Computed values

TaC [Cmcm]
functional: r2SCAN meta-GGA
volume per atom: 12.3 Å^3/atom
experiment: TaC (Fm-3m): volume = 11.04 Å³/atom (diffraction)

Fe2CuIO6 [R3]
functional: DFT (PBEsol)
remark: not the ground state
volume per atom: 11.3 Å^3/atom

Ti2Cu3 [Cmcm]
functional: r2SCAN meta-GGA
volume per atom: 13.6 Å^3/atom
experiment: Ti2Cu3 (I4/mmm): volume = 13.77 Å³/atom (diffraction)

P2TeO8 [C2/m]
functional: rVV10
remark: doubtful: it relaxed to a cell whose proportions differ from the given one's by over 8%
volume per atom: 14.5 Å^3/atom